When Cs2PbTe3 [Pnma] is calculated with r²SCAN+rVV10, the total magnetic moment per atom is 0.00 μB per atom.
We ran DFT (PBEsol) on orthorhombic CaTi₂O₄ [Cmcm, no. 63] and found that its total magnetic moment per atom is 0.00 μB per atom.
When tetragonal Mg₂Pt [I4/mcm, no. 140] is calculated with DFT (r2SCAN), the bulk modulus is 76 GPa.
We ran DFT (r2SCAN) on a (010)-oriented orthorhombic Cd₃TeS₂ surface [Fdd2, no. 43] and found that its surface energy per unit area is 0.32 J/m2.
When Bi16Sc15AsO48 [R3] is calculated with r²SCANh, the volume per atom is 13.9 Å³/atom.
We ran r²SCANh on Si2ON2 [Cmc21] and found that its calculated band gap Eg is 6.44 eV.
When orthorhombic Mg₂GaSbN₄ [Pmn2₁, no. 31] is calculated with DFT (r2SCAN), the bulk modulus is 143 GPa.
When a (101̄1)-oriented Hf₂SnN MAX phase surface [P6₃/mmc, no. 194] is calculated with DFT (r2SCAN), the workfunction is 3.71 eV.
We ran DFT (r2SCAN) on monoclinic Sr₂₃PbNb₄O₃₂ [Cm, no. 8] and found that its elastic shear modulus is 51 GPa and its E-modulus is 129 GPa.
We ran DFT (PBEsol) on hexagonal Zr₅RuSb₃ [P6₃/mcm, no. 193] and found that its D_calc is 8.24 g/cm³, its energy relative to competing phases is 75 meV per atom and its D(EF) is 1.02 per eV per atom.
When a (010)-oriented monoclinic SrCaLaBiO₆ surface [Pc, no. 7] is calculated with DFT (r2SCAN), the energy of adsorption of CO at a metal or metalloid ion site is -0.35 eV.
When trigonal Ag₂InAlO₄ [P3̄m1, no. 164] is calculated with DFT (r2SCAN), the elastic shear modulus is 39 GPa and the E-modulus is 107 GPa.
When a (001)-oriented tetragonal SrWO₄ surface is calculated with band alignment in G0W0 (on r²SCAN's bands), the E_vac − E_CBM (G0W0, most stable face) is 1.80 eV.
When hexagonal Mg₁₄ZrCd [P6̄m2, no. 187] is calculated with DFT (r2SCAN), the particle elongation (Gibbs–Wulff construction) is 1, the flatness of the minimum-surface-energy crystal shape is 1.1, the largest {hkl} Wulff area fraction is 43 %, the average surface energy γ_avg of the Wulff particle is 0.78 J/m2, the formation energy at a particle size of 5 nm is 0.139 eV atom⁻¹ and the equilibrium crystal shape (ECS) sphericity Ψ is 0.94.
We ran r²SCAN+rVV10 on fcc Ir [Fm-3m] and found that its volume per atom is 14.1 Å³/atom. In the lab, Ir (Fm-3m) shows a volume of 14.15 Å³/atom (diffraction).
We ran r²SCAN+U on monoclinic CrSO₄·3H₂O [Cc, no. 9] and found that its maximum atomic magnetic moment μ_max is 3.15 Bohr magnetons, its volume magnetization μ0M is 0.00 T and its energy of the lowest non-ferromagnetic order relative to the ferromagnetic state is -2 meV per magnetic atom.
When tetragonal Sr₂ZnN₂ [I4/mmm, no. 139] is calculated with hybrid DFT (HSE06), the calculated minimum direct band gap is 1.67 eV, the calculated band gap in the presence of spin-orbit coupling is 1.63 eV, the D_calc is 4.69 g/cm³ and the energy relative to competing phases is -112 meV per atom.
When ScIr2O6 [P21/m] is calculated with DFT (r2SCAN), the volume per atom is 11.2 Å³/atom.
We ran DFT (r2SCAN) on a (111)-oriented orthorhombic ScNiB₂ surface [Pnma, no. 62] (NSP calculation) and found that its surface energy per unit area is 2.08 J/m2.
We ran HSEsol on orthorhombic In₅As₃Se₃ [Pmm2, no. 25] and found that its calculated band gap Eg is 0.85 eV.
We ran DFT (r2SCAN) on orthorhombic ZrNiAu [Pnma, no. 62] and found that its elastic shear modulus is 50 GPa and its E-modulus is 136 GPa.
We ran DFT (r2SCAN) on the point defect V_{Ti} (q = 0) in trigonal Ti₂WO₆ [P3̄1m, no. 162] and found that its change in net spin moment caused by a single vacancy is -4.05 Bohr magnetons.
We ran the study of doping limits (r²SCAN+rVV10, against HSE06's band edges) on rhombohedral In₂SeS [R3m, no. 160] and found that its VBM-referenced Fermi energy at the hole-doping limit is -0.16 eV and its EC − EF at the n-type doping limit is -0.66 eV.
We ran DFT (r2SCAN) on cubic Bi₄Ir₆O₁₉ [I23, no. 197] and found that its elastic shear modulus is 51 GPa and its E-modulus is 134 GPa.
When the point defect Heᵢ in orthorhombic Hf₃As₂ [Pnma, no. 62] is calculated with DFT (r2SCAN), the difference in total cell magnetic moment (with minus without one interstitial He atom) is 0.00 Bohr magnetons.
When La2SbO [P4/nmm] is calculated with DFT (r2SCAN), the average surface energy γ_avg of the Wulff particle is 0.72 J/m2, the largest {hkl} Wulff area fraction is 37 %, the flatness of the minimum-surface-energy crystal shape is 1.31, the particle elongation (Gibbs–Wulff construction) is 1, the equilibrium crystal shape (ECS) sphericity Ψ is 0.89 and the formation energy at a particle size of 5 nm is -2.178 eV atom⁻¹.
We ran DFT (r2SCAN) on Ba2CuScO4 [P4/mmm] and found that its bulk modulus is 97 GPa.
When monoclinic CuBSeS [Cc, no. 9] is calculated with TASK, the calculated Eg^dir − Eg (TASK) is 0.00 eV.
We ran DFT (r2SCAN) on a (011)-oriented orthorhombic Zr₆O₂N surface [Pnnm, no. 58] and found that its surface energy per unit area is 1.73 J/m2.
We ran hybrid DFT (HSE06) on rhombohedral GaAlSb₂ [R3m, no. 160] (carriers: electrons) and found that its minimum direct CB1–CB2 splitting near the CBM (HSE06, up to 5 eV) is 0.95 eV.
When 12R-Ba₄CeMn₃O₁₂ is calculated with r²SCAN+U, the elastic shear modulus is 44 GPa and the E-modulus is 117 GPa.
We ran hybrid DFT (HSE06) on monoclinic Cu₂In₂Se₃S [C2, no. 5] and found that its calculated band gap Eg is 0.91 eV. Experiment gives CuInSe1.5S0.5 (alloy, I-42d) a band gap of 1.1 eV (film, 295 K, optical transmission).